Computed values

crystal	space group	system	method	remark	result	experiment
fluorite-type mercury(II) fluoride	-	cell parameters taken from CdF$_2$	GW (G₀W₀@PBE)	-	theoretical electronic band gap 2.83 eV	-
body-centered cubic elemental sodium	-	-	EAM (force field)	-	V/N 39.5 Å³ per atom	volume 37.98 Å³/atom (78 K, diffraction)
β-LiAl	Fd-3m	+3% uniaxial strain along [111], other dimensions held	PBEsol	doubtful	intraband plasma frequency ω$_p$ (E ∥ ab) 2.890 eV	-
O1 Te3 Zn4	#215	-	PET-OMat-S (machine-learned potential)	-	V/N 24.3 Å³ per atom	-
C3 Ge1 Si4	#215	-	r2SCAN	-	SiC–SiGe mixing energy (F$\bar{4}$3m endmembers as reference) 426.1 meV per atom	-
Al1 As2 Sc1	#156	-	PET-MAD-S 1.6 (machine-learned potential)	-	arithmetic mean of the Voigt and Reuss shear moduli 12.08 GPa; modulus of elasticity (Hill average) 34.03 GPa; elastic stiffness constant C$_{11}$ 86.40 GPa; elastic stiffness constant C$_{12}$ 45.28 GPa; elastic stiffness constant C$_{13}$ 48.44 GPa; elastic stiffness constant C$_{33}$ 99.29 GPa	-
Ge1 Li1 Zn1	#186	-	r2SCAN	-	density of electronic states g(E) within roughly 0.2 eV on either side of the Fermi level 0.339 states/eV per atom; direction-averaged Drude plasma frequency 6.711 eV; intraband plasma frequency ω$_p$ (E ∥ ab) 5.302 eV; Drude plasma frequency for light polarized along c 8.883 eV; product of resistivity and electron mean free path, averaged over directions 10.49 10⁻¹⁶ Ω m²; ρλ figure of merit for basal-plane transport 15.68 10⁻¹⁶ Ω m²	-
As1 Mo2 P1	#187	-	PET-OMAD-S (machine-learned potential)	-	E$_{form}$ -0.53 eV/atom	-